First-principles data

When AlNaTe₂ [P1̄] (temperature: 300) is calculated with Boltzmann equation in r²SCAN, the mean relative phonon linewidth at 300 K (r2SCAN) is 11.4 %.
We ran Boltzmann transport at a constant relaxation time (r²SCAN's bands fitted to HSE06's, with spin-orbit coupling) on MoS₂SeTeZr [P3̄m1] (temperature: 300, bands: hse06, doping: 20) and found that its constant-relaxation-time thermoelectric power for 10²⁰ electrons/cm³ at 300 K is -153 uV/K, its electron m*_cond at n = 10²⁰ cm⁻³ and 300 K is 0.63 m_e, its Fermi surface complexity factor at 300 K for an electron concentration of 10²⁰ cm⁻³ is 3.1, its n-type PF_max (300 K, τ = 10 fs) is 10.4 μW/(cm K²), its best-axis power factor S²σ at optimal electron doping at 300 K for a relaxation time of 10 fs is 15.6 μW/(cm K²) and its best-to-worst-axis S²σ ratio at 300 K, at the electron concentration that maximises the best-axis S²σ is 1000.
Experimentally, MgWO4 (P2/c) has a volume of 11.00 Å³/atom (diffraction). We ran r²SCANh on magnesium tungstate [C2/m] and found that its V/N is 12.5 A^3/atom.
When AgBiMgNaPdSb [R3m] is calculated with r²SCAN+rVV10, the bulk modulus B is 60 GPa.
We ran DFT-HSE06 on Cu₃GeNbO₁₁Ta₂ [C2/c] (temperature: 300) and found that its phonon thermal conductivity along c at 300 K from Boltzmann transport calculations with the HSE06 hybrid functional is 2.75 W/(m·K).
We ran DFT-r2SCAN on the Hf₃O₈Ti (112̄) surface [P1̄] and found that its surface energy γ is 1.26 J m⁻².
When PbSn3As4 [Cmmm] (spin-orbit: if heavy) is calculated with the bands' velocities (r²SCAN, with PBEsol's spin-orbit correction), the ωp (r2SCAN + SOC correction, if any) is 6.77 eV.
We ran DFT-HSE06 on Cd2OSe [I-42d] and found that its calculated Eg^dir is 0.84 eV.
We ran r²SCAN+U on iron oxyfluoride [P6̄m2] (temperature: 300, grain: 50) and found that its four-phonon contribution to the total scattering rate of heat-carrying phonons at 300 K (BTE, r2SCAN+U) is 12.4 %, its thermal-conductivity-weighted median phonon mean free path Λ50 at 300 K (Boltzmann transport, r2SCAN with Hubbard U) is 19.2 nm and its fraction of bulk lattice thermal conductivity retained at a grain size of 50 nm (300 K, r2SCAN+U) is 61 %.
We ran r²SCAN+U on CaFeSb4O12 [P-1] and found that its max. atomic moment is 3.57 Bohr magnetons, its magnetization is 0.00 T and its energy change from FM to the most stable non-FM ordering is -1 meV per magnetic atom.
We ran DFT-r2SCAN on Al₂NdZn₂ [I4/mmm] and found that its logarithmic moment ω_log of the Eliashberg spectral function at the r2SCAN level is 16.6 meV and its λ⟨ω²⟩ (r2SCAN) is 116 meV².
We ran r²SCANh on NaNbO₂ [P6₃/mmc] and found that its net spin moment is 0.00 μB per atom.